{"compound": "monoclinic Np2TlK2O7", "space_group": "Cc", "method": "r²SCAN", "volume [Å³/atom]": 17}
{"compound": "trigonal NpH2P2O6", "space_group": "P-3m1", "method": "r2SCAN+rVV10", "volume [Å³/atom]": 13}
{"compound": "rhombohedral Rb6OCl3", "space_group": "R-3c", "method": "r2SCAN+rVV10", "volume [Å³/atom]": 35}
{"compound": "CsY10C4I18", "space_group": "P-1", "method": "r2SCAN+rVV10", "volume [Å³/atom]": 34, "lab value": "volume 33.86 Å³/atom (diffraction)"}
{"compound": "trigonal Hf2BiBa3O9", "space_group": "P-3m1", "method": "r²SCAN", "volume [Å³/atom]": 15}
{"compound": "tetragonal BiSr5P2", "space_group": "I4/mcm", "method": "r2SCAN+rVV10", "volume [Å³/atom]": 32}
{"compound": "monoclinic Np2TlRb2O7", "space_group": "C2", "method": "r²SCAN", "volume [Å³/atom]": 18}